| Formula | Space group | Case | Method | Average volume per atom [Å³/atom] | measured |
|---|---|---|---|---|---|
| Nb3MoN3 | Immm, orthorhombic | - | SevenNet-l3i5 (machine-learned potential) | 11.8 | - |
| Hf2FePtSb2 | I-42d, tetragonal | -2.4% biaxial strain parallel to (001) | PBEsol | 19.0 | - |
| Li5HCl4 | I4/mmm, tetragonal | -1% [110] uniaxial strain | AM05 | 15.8 | - |
| LuGaO3 | Imma, orthorhombic | - | PBEsol | 10.9 | - |
| Ta3Sn | Pm-3n, cubic | - | CHGNet 0.3.0 (machine-learned potential) | 18.9 | volume = 18.36 Å³/atom (diffraction) |
| LaRhNiSnSb | P4/nmm | - | r2SCAN | 20.7 | - |
| HfZrTi2Mn2Ru2 | P-4m2, tetragonal | - | PBEsol | 14.8 | - |
| Mo3GeSi5 | I4mm, tetragonal | - | SevenNet-l3i5 (machine-learned potential) | 14.0 | - |
| Ti12CO3N2 | Cmm2, orthorhombic | pressurized to 5 GPa | PBEsol | 11.8 | - |
| W3Mo3Pt2 | P-4m2, tetragonal | +1.2% biaxial strain parallel to (001) | PBEsol | 15.4 | - |
| TiMoGe | Pnma, orthorhombic | - | PET-OMAD-S (machine-learned potential) | 15.5 | - |
| Cr2CN | P-6m2, hexagonal | - | OFR2 | 8.1 | - |